Computed values

- HfV3Si8 [Amm2, No. 38], +1.5% axial strain in the [001] direction: PET-OMat-S (machine-learned potential) energy relative to the unstrained structure 1.516 meV atom⁻¹, σ (uniaxial, tension positive) 2.271 GPa
- LuTaO4 [I-4m2, No. 119]: DFT (PBE) volume 14 Å3/atom [measured: LuTaO4 (P2/c): volume 11.92 Å³/atom (diffraction)]
- ordered Cd0.5Mg0.5Te [P3m1, No. 156]: DFT (r2SCAN) ΔHf -0.8 eV/atom
- MnPtTe2 [Imm2, No. 44], (001) biaxial strain, ε = +1.2%: DFT (PBE) calculated energy gap 0.0 eV
- Na2ZnVF7 [Imma, No. 74]: PBE+U unit cell dimension a 7.374 Å, unit cell dimension b 10.57 Å, c 7.625 Å
- Ca2TiRuO6 [Pmm2, No. 25]: DFT (LDA) (remark: doubtful) maximum spin magnetic moment on a single atom 0.043 μ_B
- NbTi2VO8 [Cm, No. 8]: r²SCAN+rVV10 maximum spin magnetic moment on a single atom 1.725 μ_B
- Hf2CoNi3Si4 [C222, No. 21]: DFT (PBE) ΔHf -0.8 eV/atom
- SiWO5 [I4mm, No. 107], at 6 GPa: DFT (PBE) volume 15 Å3/atom
- SrHfO3 [P4mm, No. 99]: DFT (r2SCAN) (remark: doubtful) average electron effective mass 0.48 m0
- FeMnNi [Fmm2], -1% uniaxial strain along [100]: MEAM (force field) volume 12 Å3/atom
- AuCu3O2 [R-3m, No. 166], at 2.5 GPa: r²SCAN+D3(BJ) average electron effective mass 0.90 m0
- defect chalcopyrite ZnGa2Se4: GLLB-SC calculated energy gap 2.4 eV [measured: band gap 2.2 eV (defect chalcopyrite, 298 K, approximate)]
- CuSn [P6/mmm, No. 191], (0001) biaxial strain, ε = -1.2%: DFT (LDA) calculated energy gap 0.0 eV
- CdSe [P6_3/mmc, No. 194]: PBE+D3(BJ) volume 27 Å3/atom [measured: CdSe (P63mc): volume 28.05 Å³/atom (diffraction)]
- MnFeCo2Ni4 [Pmm2, No. 25], -0.5% axial strain in the [001] direction: DFT (PBEsol) magnetic moment 1.3 μB/atom